DFT results

compound	symmetry	system	functional	remark	result	expt.
tetragonal CuMoTi	P4/nmm, No. 129	+1.5% biaxial strain in the (100) plane	DFT-PBEsol	-	electron-phonon coupling strength λ 0.258; electron mean free path at 300 K 9.891 nm	-
orthorhombic Al3Pt5	Cmmm, No. 65	-	PET-OMAD-S (machine-learned potential)	-	compression modulus 209 GPa	-
SrAgZnGa	R3m	on the lattice of SrPdZnGa	DFT-PBEsol	-	electronic density of states near the Fermi level (within about 0.2 eV) 0.492 states/eV per atom; average vF 5.820 10⁵ m/s; Drude ħω_p (rms average over x, y and z) 5.137 eV; basal-plane Drude plasma energy ħω_p 5.901 eV; directionally averaged resistivity–mean free path product 14.28 10⁻¹⁶ Ω m²; basal-plane ρλ 11.09 10⁻¹⁶ Ω m²	-
tetragonal Au4Sc	I4/m, No. 87	+0.8% uniaxial strain along [110]	LAK	-	calculated E_gap 0.00 eV	-
tetragonal Sc2LaSi3	P4/mmm, No. 123	-	DFT-PBEsol	-	electronic density of states near the Fermi level (within about 0.2 eV) 0.822 states/eV per atom; Drude ħω_p (rms average over x, y and z) 3.205 eV; basal-plane Drude plasma energy ħω_p 2.605 eV; c-axis Drude plasma frequency 4.152 eV; directionally averaged resistivity–mean free path product 14.85 10⁻¹⁶ Ω m²; basal-plane ρλ 21.50 10⁻¹⁶ Ω m²	-
trigonal InPdAu2Cu	P3m1, No. 156	-	DFT (LDA)	-	mean atomic volume 17.3 Å³ per atom	-
orthorhombic Cs3Br2Cl	Cmcm, No. 63	-	PET-OMAD-S (machine-learned potential)	-	enthalpy of formation -1.90 eV per atom	-
Ti3AlC	Pm-3m	+2.4% biaxial strain in the (001) plane, other dimensions held	mBEEF	-	electronic density of states near the Fermi level (within about 0.2 eV) 0.633 states/eV per atom; strain energy Es 18.31 meV per atom; average in-plane stress (tensile positive) 8.052 GPa	-
rhombohedral BiZr2NaTe2	R-3m, No. 166	at 1.5 GPa	DFT (r2SCAN)	-	relative change in volume ΔV/V0 -2.909 %	-
tetragonal Ga2InP3	I-4m2, No. 119	+3% biaxial strain in the (001) plane, other dimensions held	GFN1-xTB (tight binding)	-	strain energy Es 19.38 meV per atom; average in-plane stress (tensile positive) 4.122 GPa	-
cubic MgCa2Ba	Fm-3m, No. 225	-	DFT-PBEsol	doubtful	average vF 3.292 10⁵ m/s	-
tetragonal AgLi2NaI4	I-42m, No. 121	-	DFT (r2SCAN)	-	enthalpy of formation -1.24 eV per atom	-
monoclinic Mg2Zn4Se4TeS	Cm, No. 8	-	hybrid DFT (HSE06)	doubtful	hole effective mass (harmonic mean over directions) 0.517 m_0	-
CuSn2	R-3m	on the lattice of AuSn2	DFT-PBEsol	-	electronic density of states near the Fermi level (within about 0.2 eV) 0.502 states/eV per atom; Drude ħω_p (rms average over x, y and z) 8.229 eV; basal-plane Drude plasma energy ħω_p 8.675 eV; c-axis Drude plasma frequency 7.254 eV; directionally averaged resistivity–mean free path product 8.841 10⁻¹⁶ Ω m²; basal-plane ρλ 8.025 10⁻¹⁶ Ω m²	-
tetragonal strontium chromate (SrCrO4)	I41/amd, No. 141	-	hybrid DFT (HSE06)	-	calculated E_gap 3.72 eV	SrCrO4 (monazite-type, P21/c): band gap = 2.45 eV (optical absorption)
tetragonal InAuAt4	I-4, No. 82	-	DFT (r2SCAN)	-	enthalpy of formation -0.56 eV per atom	-
tetragonal CoLaBN	P4/nmm, No. 129	-	DFT-PBEsol	-	enthalpy of formation -1.01 eV per atom	-
trigonal CuNb2CS2	P3m1, No. 156	-1% biaxial strain in the (11-20) plane	DFT-PBEsol	without LO-TO splitting	top zone-centre optical mode 657 cm⁻¹	-
rhombohedral AlZnAsSe	R3m, No. 160	-1.5% biaxial strain in the (0001) plane	evGW0@PBEsol	-	calculated minimum vertical band gap 2.574 eV	-
monoclinic CaPS2Br	C2/m, No. 12	-	r²SCAN+D3(BJ)	-	enthalpy of formation -1.21 eV per atom	-
tetragonal AlFeLa2O6	I4/m, No. 87	+3% biaxial strain in the (001) plane, other dimensions held	SevenNet-0 (machine-learned potential)	not the ground state; without LO-TO splitting	top zone-centre optical mode 652 cm⁻¹	-
tetragonal Ru4FeMnZr2	I4/mmm, No. 139	-	DFT (r2SCAN)	-	ρ_calc 9.442 g cm⁻³; mean distance to the closest neighbouring atom 2.711 Å; lattice parameter along the a axis 6.193 Å; cell length c 6.397 Å; average distance from the Zr site to its 8 nearest neighbors 2.711 Å	-
Ti2Rh	Fd-3m	-	hybrid DFT (HSE06)	-	calculated E_gap 0.00 eV	Ti2Rh (phase not stated): band gap = 0 eV (a metal, no gap)
SrCdOSe	P63mc	-	DFT-PBEsol	-	lowest zone-centre optic mode frequency (negative when imaginary) 44.85 cm⁻¹; mean clamped-ion dielectric constant 5.592; n∞ (orientational average) 2.365	-
cubic TaAlCa2O6	Fm-3m, No. 225	-	AM05	without LO-TO splitting	top zone-centre optical mode 911 cm⁻¹	-
orthorhombic Hg3ZnSe4	Amm2, No. 38	-	HISS	-	calculated E_gap 0.80 eV	-
orthorhombic AlInBP3	Pmn21, No. 31	-	DFT (r2SCAN)	-	mean atomic volume 18.7 Å³ per atom	-
Co4P4Se3S	R3	-	PBEsol+U	-	compression modulus 154 GPa	-
tetragonal SnGaMg2	I4/mmm, No. 139	on the lattice of Mg2AlSn	DFT (r2SCAN)	-	electronic density of states near the Fermi level (within about 0.2 eV) 0.371 states/eV per atom; average vF 13.38 10⁵ m/s; Drude ħω_p (rms average over x, y and z) 9.487 eV; basal-plane Drude plasma energy ħω_p 10.05 eV; c-axis Drude plasma frequency 8.257 eV; directionally averaged resistivity–mean free path product 7.926 10⁻¹⁶ Ω m²	-
trigonal TiSb2Rh9	P-3m1, No. 164	on the lattice of TiV2Rh9	DFT (r2SCAN)	-	calculated E_gap 0.00 eV	-
AgCu2AsS4	I-42m	-	PBEsol+U	-	hole effective mass (harmonic mean over directions) 0.255 m_0	-
tetragonal copper manganese tin sulfide (Cu2MnSnS4)	I-4, No. 82	-	DFT (r2SCAN)	not the ground state	magnetic moment per atom 0.62 μ_B/atom	Cu2MnSnS4 (I-42m): saturation moment per atom = 0.5875 μB (in a saturating field, 1.4 K, vibrating-sample magnetometry)